Computed values

| Formula | Space group | System | observed | Functional | Volume [A^3/atom] |
|---|---|---|---|---|---|
| C6H16O14 | P-1, #2 | 2 GPa | C6H16O14 (P-1) at ambient pressure: volume = 7.50 Å³/atom (295 K, diffraction) | rVV10 | 7.0 |
| In3Ga5Se5S3 | P3m1 | -0.75% biaxial strain in the (0001) plane | - | r²SCAN+D3(BJ) | 24.9 |
| CaGaF5 | Immm | - | - | PBEsol | 14.6 |
| Bi3SbS2Te4 | R3m, #160 | - | - | rev-vdW-DF2 | 31.0 |
| Ca2AlCrF10 | P-1, #2 | 6 GPa | - | r2SCAN | 11.6 |
| Be2BO3H | R-3c, #167 | (0001) in-plane biaxial strain of +1.5% | - | r²SCAN+rVV10 | 9.6 |
| LaScOTe2 | P4/nmm, #129 | - | - | PBEsol | 25.1 |
| Zr3WSe6 | R-3 | - | - | N12 | 20.7 |